Simulation summary

Within DFT-LDA, CrSnO2 [P63/mmc] (+0.75% biaxial strain in the (11-20) plane) is found to have a largest spin moment on one atom of 3.042 μB. VInPF6 [P3, #143] was studied in optB88-vdW+U, where its largest spin moment on one atom equals 2.741 μB. Within DFT-LDA, GdTlS2 [R-3m, #166] is found to have a largest spin moment on one atom of 6.905 μB. Within HSE, Mn4S3Te [Cm, #8] (remark: not the ground state) is found to have a largest spin moment on one atom of 4.604 μB. Within LDA+U, Co2As2O7 [C2/m, #12] (under 15 GPa pressure) is found to have a largest spin moment on one atom of 2.665 μB. Within HSE, DyAu3Ga2 [P6/mmm, #191] is found to have a largest spin moment on one atom of 4.391 μB. SrCu3O4 [Cmmm, #65] was studied in LDA+U (remark: doubtful), where its largest spin moment on one atom equals 0.612 μB. Within r2SCAN+rVV10, Mg2NiO3 [Immm, #71] (-1% [100] uniaxial strain) is found to have a largest spin moment on one atom of 1.634 μB, an energy relative to the unstrained cell of 0.927 meV/atom and a uniaxial stress, positive in tension of -3.275 GPa. Cu2CoSnS4 [I-42m, #121] was studied in MGGAC (remark: not the ground state), where its largest spin moment on one atom equals 2.460 μB. Within HSE, MgV2O5 [Cmcm, #63] is found to have a largest spin moment on one atom of 0.786 μB. Cs2VF4 [I4/mmm, #139] was studied in LDA+U, where its largest spin moment on one atom equals 2.694 μB. FePtF6 [R-3, #148] (cell parameters taken from CuPtF6) was studied in HSE, where its largest spin moment on one atom equals 4.163 μB. Within TM, Cs2PuBr5Cl [Cm] is found to have a largest spin moment on one atom of 4.289 μB. GdScO2 [R-3m, #166] (under 4 GPa pressure) was studied in GGA-PBEsol, where its largest spin moment on one atom equals 6.838 μB. W2V2SSe7 [P3m1, #156] was studied in HISS, where its largest spin moment on one atom equals 1.265 μB. Within v2-sregTM, NbVF6 [I4/mmm, #139] (+4.5% biaxial strain parallel to (001), zero out-of-plane strain) is found to have a largest spin moment on one atom of 2.454 μB. Within r²SCAN, CaMnCr4Se8 [F-43m] is found to have a largest spin moment on one atom of 4.441 μB. Within r2SCAN+SOC, NiMoF6 [R-3, #148] is found to have a largest spin moment on one atom of 1.738 μB and a largest orbital moment on one atom, in size of 0.084 μB. kesterite-type Cu2MnSnS4 was studied in HSE (remark: not the ground state), where its largest spin moment on one atom equals 4.330 μB. In experiments on Cu2MnSnS4 (I-42m), the ordered moment is 4.28 μB (single crystal, for Mn, 2 K, single-crystal neutron diffraction). Within r²SCAN, K2NbRuO6 [P4/mmm] (remark: doubtful) is found to have a largest spin moment on one atom of 1.538 μB. Within HISS, NaMnCl3 [R-3] is found to have a largest spin moment on one atom of 4.656 μB. Within DFT-LDA, MoVTe4 [P-6m2] is found to have a largest spin moment on one atom of 0.721 μB. Within mBJ, LiMn2GaO4 [I-42m, #121] (remark: not the ground state) is found to have a largest spin moment on one atom of 4.441 μB. Mg2Sc2MoWO8 [C2/m, #12] was studied in DFT-LDA (remark: not the ground state), where its largest spin moment on one atom equals 0.000 μB.